At the DFT-LDA level, Li$_4$N$_3$PZn$_4$ (space group P-43m) shows an E$_f$ of -0.4 eV per atom.
At the GGA-PBE level, luzonite-type Al$_{0.25}$Ga$_{0.75}$As shows a mixing energy relative to GaAs and AlAs in the F-43m structure of 2.331 meV per atom.
According to GGA-PBEsol, Al$_2$LiRu (space group Fm-3m) has a bulk modulus B of 132 GPa.
Experimentally, unstrained InP (F-43m) has an electron mass of 0.078 m_e (298 K). At the mBJ level, InP (+2.4% axial strain along [111] at fixed cross-section) shows an electron effective mass m* of 0.11 m0.
Measurements on Cs2O (R-3m) find a = 4.28 Å (C19 (CdCl2 type)) and a density of 4.65 g/cm³ (hexagonal, 298 K). At the GGA-PBEsol level, anti-CdCl2-type Cs$_2$O shows a lattice constant a of 4.125 angstrom, a cell length c of 20.64 angstrom, a density ρ of 4.616 g/cm³, an average nearest-neighbor distance of 2.821 angstrom, a minimum first-shell distance around Cs of 2.821 angstrom and a maximum first-shell bond length around cesium of 2.821 angstrom.
At the GGA-PBEsol level, AlP$_2$Sc (space group P3m1) shows a cell volume per atom of 23 Å3/atom.
According to PET-OMAD-S (machine-learned potential), ordered AlP$_{0.5}$Sb$_{0.5}$ (space group P-4m2) has an E$_f$ of -0.3 eV per atom.
At the PBE+rVV10L level, CNb$_2$ (space group P-3m1) shows an electronic density of states near the Fermi level (within about 0.2 eV) of 0.451 states/eV per atom and an average v$_F$ of 3.046 10⁵ m/s.
At the PET-MAD-S 1.6 (machine-learned potential) level, AgAlTi$_2$ (space group P3m1) (remark: without LO-TO splitting) shows a maximum zone-center phonon frequency (no LO-TO splitting) of 287 1/cm.
According to GGA-PBE, ordered Ba$_{0.5}$Sr$_{0.5}$ (space group P4/mmm) has an electronic density of states near the Fermi level (within about 0.4 eV) of 1.604 states/eV per atom.
As measured, BaF2 (Fm-3m) at ambient pressure has a smallest direct gap of 11.0 eV (far-UV reflectance). At the HSE06@PBE level, cubic BaF$_2$ (space group Fm-3m) (at 6 GPa) shows a calculated smallest valence-to-conduction band gap at the same k-point of 9.477 eV.
Experiment gives Mg (P63/mmc) a volume of 23.79 Å³/atom (diffraction). According to PET-MAD-S 1.6 (machine-learned potential), hcp Mg (space group P6$_3$/mmc) has a cell volume per atom of 23 Å3/atom.
According to GGA-PBEsol, BC$_2$Pd$_2$ (space group I4/mmm) has a wavenumber of the lowest-lying optical phonon at the Brillouin zone centre (negative if imaginary) of -43.25 1/cm.
According to GGA-PBEsol, AuHf$_2$ (space group I4/mmm) ((001)-plane biaxial strain: +2.4%, cell clamped out of plane) has an average nearest-neighbor distance of 2.983 angstrom, a minimum first-shell distance around Hf of 2.983 angstrom and a maximum first-shell bond length around hafnium of 3.283 angstrom.
When unstrained PbSe (Fm-3m) is measured, the volume is 28.67 Å³/atom (298 K, diffraction). At the PET-MAD-S 1.6 (machine-learned potential) level, rock-salt PbSe (space group Fm-3m) (-0.8% biaxial strain in the (001) plane) shows a cell volume per atom of 29 Å3/atom.
At the PET-OMAD-S (machine-learned potential) level, AgMg$_2$PdSb$_2$ (space group P-4m2) shows an aggregate shear-wave velocity V$_S$ of 1.988 km/s and a Debye temperature from elastic constants of 238.8 K.